With r2SCAN+D4, we obtain for 2H-WTe2 in P63/mmc a theoretical direct band gap of 1.06 eV.
Calculations on HfNiAl in P-62m with r²SCAN yield a crystal elongation from the Wulff construction of 1, an equilibrium morphology flatness of 1.064, a fraction of the Wulff shape covered by the predominant {hkl} family of 47 %, a mean specific surface energy of the Wulff polyhedron of 2.19 J m⁻², a formation energy of a 5-nanometer particle of -0.413 eV atom⁻¹ and a sphericity (Wulff construction) of 0.97.
With an estimate of Ce³⁺'s light (PBEsol ΔSCF and a learned potential's force constants, scaled to measurement), we obtain for tristrontium aluminate in #139 a predicted energy of the 5d–4f luminescence of Ce³⁺ of 1.63 eV.
Calculations on HfVP in #62 with r²SCAN yield a volume of 14.8 A^3/atom.
Calculations on UNi2Si2 in #139 with r²SCAN yield a shear modulus of 76 GPa and an E of 195 GPa.
With r2SCAN+rVV10, we obtain for La2Si5 in #65 an enthalpy of formation of -0.41 eV atom⁻¹.
Calculations on CuAuS in Cmme with HSE yield a theoretical direct band gap of 2.56 eV and a theoretical energy gap including spin-orbit interaction of 2.33 eV.
Calculations on Ba2Si5N8 in #31 with derived from a search for surface states (r2SCAN) yield a bulk bandgap retention at the surface with a semilocal functional of 79 %.
With GGA-PBEsol, we obtain for YPd2In in Fm-3m a net spin moment of 0.00 Bohr magnetons per atom.
Calculations on Sc2GaVO6 in Ibca with r2SCAN+U yield an enthalpy of formation of -3.11 eV atom⁻¹.
With an optimally tuned hybrid (PBE-based, with a spin-orbit correction), we obtain for Mg3MoN4 in #31 an offset of the lowest direct gap above the band gap, calculated with the optimally tuned hybrid of 0.07 eV.
With RPBE, we obtain for the CuGa2AsS2(0 0 1) surface in #119 a DFT-RPBE adsorption energy E_ads of C of 5.09 eV.
With RPBE, we obtain for the Ba5Rh2(1 0 0) surface in #15 a DFT-RPBE adsorption energy E_ads of H of -0.36 eV, a CH3 adsorption energy (RPBE) of 0.54 eV and a H adsorption energy minus CH3 adsorption energy (RPBE) of -0.90 eV.
Calculations on the Cu2ZnGeTe4(1 1 0) surface in #121 with r2SCAN+rVV10 yield a surface energy of 0.54 J m⁻².
With r2SCAN+rVV10, we obtain for PdGeS in #29 a ρ of 6.85 g cm⁻³, an E_compound − E_competing phases of -43 meV atom⁻¹ and a cohesive energy (E_coh) of 4.37 eV atom⁻¹.
Calculations on the Pd3Pt2(1 0 7) surface in #139 with GGA-PBEsol yield a surface energy of 1.89 J m⁻².
With GGA-PBEsol, we obtain for Y2Si3 in #2 a ρ of 4.44 g cm⁻³, an E_compound − E_competing phases of 54 meV atom⁻¹ and an electronic density of states at the Fermi level N(EF) of 0.45 per eV per atom.
Calculations on the (110) surface of HgAu4Ge2S7 in Cc with r²SCAN yield a surface energy of 0.12 J m⁻².
With r²SCAN, we obtain for the C49 titanium disilicide(1 3 0) surface a vacuum work function of 4.35 eV. Experimentally, TiSi2 (Fddd) has a work function of 3.95 eV.
With r2SCAN+rVV10, we obtain for AgCuIn2Te4 in #121 a net spin moment of 0.00 Bohr magnetons per atom.
Calculations on CaHgF4 in #123 with r2SCAN+rVV10 yield a net spin moment of 0.00 Bohr magnetons per atom.
Calculations on magnesium hafnate in #148 with r2SCAN+rVV10 yield a volume of 11.4 A^3/atom.
With r²SCAN, we obtain for the rhombohedral barium cyanamide(11-20) surface an IP of 4.17 eV.
Calculations on MgNb2O6 in C2/m with HSE yield a theoretical energy band gap of 5.49 eV. In experiments on MgNb2O6 (Pbcn), the optical gap is 4.2 eV (single crystal, 15 K, optical absorption edge).